KVBr2F2 (P4/mmm) by a test of r2SCAN+U+rVV10's magnetic order (no splitting calculated) → mean altermagnetic spin-splitting energy calculated with the HSE06 hybrid functional 0.000 eV
hexagonal LuCl2F (No. 194) by r2SCAN+rVV10 → magnetization M 0.0 μB/atom
monoclinic K2MnPdCl6 (No. 14) by r2SCAN+U → largest atomic magnetic moment 4.44 Bohr magnetons, magnetisation μ_0M 0.00 T, energy gain of the FM state over the most stable alternative spin configuration -93 meV per magnetic atom
CaPdH2 (P4/mmm) by DFT (PBE) → magnetization M 0.0 μB/atom
triclinic AgNi2O4 (No. 2) by r2SCAN meta-GGA → atomic volume 11 Å³/atom
rhombohedral CaNiF6 (No. 148) by r2SCAN meta-GGA → ΔH_f -2.7 eV/atom
SrSi2 (P42/mmc) by r2SCAN meta-GGA → ΔH_f -0.4 eV/atom [experimental value: SrSi2 (I41/amd): formation enthalpy = -120.9 kJ/mol, or -0.4177 eV/atom (298 K, Knudsen effusion mass spectrometry and weight loss)]
FePdO4 (Cmmm) by r2SCAN meta-GGA → calculated E_gap 0.0 eV